Compound	Space group	lab value	Functional	Unit-cell parameter a [Å]	Unit-cell parameter c [Å]
calcite-type FeBO3	R-3c	a = 4.626, c = 14.493 Å (diffraction)	r2SCAN	4.622	14.481